r2SCAN run on ordered MgHf₀.₅Zr₁.₅N₃ (No. 12) finished: cell volume per atom = 11.5 Å3/atom
r2SCAN run on YNbCo2Sb2 (P-4m2) finished: cell volume per atom = 18.9 Å3/atom
HSEsol run on ordered PbZr₀.₇₅Ti₀.₂₅O₃ (No. 6) finished: cell volume per atom = 13.8 Å3/atom
r2SCAN run on ordered Sr₀.₅Ca₀.₅Ga₂ (No. 191) finished: cell volume per atom = 24.3 Å3/atom
r2SCAN+U run on AlNiBO₄ (No. 62) finished: cell volume per atom = 8.6 Å3/atom
r2SCAN+rVV10 run on Ta2SiTe4 (P21/c) finished: cell volume per atom = 26.0 Å3/atom
r2SCAN run on IrCaSi (No. 129) finished: cell volume per atom = 19.7 Å3/atom
r2SCAN run on RhOs₃SrB₄ (No. 82) finished: cell volume per atom = 12.1 Å3/atom
HSE06 run on ordered MgSn₀.₅Ge₀.₅N₂ (No. 31) finished: cell volume per atom = 12.7 Å3/atom
HSE06 run on AlInZnGeSb₄ (No. 82) finished: cell volume per atom = 30.3 Å3/atom
r2SCAN run on α-Zn₃P₂ (No. 137) finished: cell volume per atom = 18.3 Å3/atom [experimental value: volume 18.59 Å³/atom (diffraction)]
r2SCAN run on Ti₂Hf₂Cu₃Li₅O₁₂ (No. 5) finished: cell volume per atom = 10.7 Å3/atom
HSE06 run on ordered Cs₁₄Hg₀.₅Zn₃.₅P₇ (No. 148) finished: cell volume per atom = 43.0 Å3/atom
r2SCAN run on CoTaGe (No. 216) finished: cell volume per atom = 15.1 Å3/atom
r2SCAN run on Nb₂Ta₁₃ (No. 136) finished: cell volume per atom = 18.5 Å3/atom
r2SCAN+U run on GeV₂O₇ (No. 15) finished: cell volume per atom = 9.8 Å3/atom
PBEsol run on Sn₂Rh₃Sb (No. 189) finished: cell volume per atom = 19.2 Å3/atom
r2SCAN+rVV10 run on chalcopyrite MgSiN2 (I-42d) finished: cell volume per atom = 10.5 Å3/atom
r2SCAN run on NbTiZn₂O₆ (No. 148) finished: cell volume per atom = 12.8 Å3/atom
r2SCAN+rVV10 run on Tl2BaSnTe4 (P-421c) finished: cell volume per atom = 35.3 Å3/atom
vdW-DF-cx run on cubic Y₂O₃ (No. 206), no spin finished: cell volume per atom = 14.8 Å3/atom [experimental value: Y2O3 (Ia-3): volume 14.89 Å³/atom (diffraction)]
r2SCAN run on double perovskite TiMgLa₂O₆ finished: cell volume per atom = 12.2 Å3/atom [experimental value: volume 12.10 Å³/atom (diffraction)]
r2SCAN run on tetragonal Ta₂Bi₂SrO₉ finished: cell volume per atom = 13.4 Å3/atom [experimental value: volume 13.85 Å³/atom (diffraction)]
HSE06+D3 run on aleksite (Bi₂PbTe₂S₂) (No. 166) finished: cell volume per atom = 28.4 Å3/atom
r2SCAN run on Bi4Ta6Nb12O13 (P4/mmm) finished: cell volume per atom = 15.8 Å3/atom
HSE06 run on PtSe (No. 131) finished: cell volume per atom = 21.6 Å3/atom
r2SCAN+rVV10 run on Sr₄Sb₂Te (No. 122) finished: cell volume per atom = 35.1 Å3/atom
HSE06 run on α-GeTe (No. 160) finished: cell volume per atom = 27.7 Å3/atom [experimental value: GeTe (Fm-3m): volume 26.81 Å³/atom (diffraction)]
r2SCAN run on Y₂CaS₃ (No. 164) finished: cell volume per atom = 21.7 Å3/atom
r2SCAN run on orthorhombic perovskite NbKO₃ finished: cell volume per atom = 13.0 Å3/atom [experimental value: volume 12.94 Å³/atom (diffraction)]
HSE06 run on Be₃Zn₂Si₅N₁₀ (No. 33) finished: cell volume per atom = 9.1 Å3/atom
HSE06 run on Be₂MgO₃ (No. 62) finished: cell volume per atom = 8.5 Å3/atom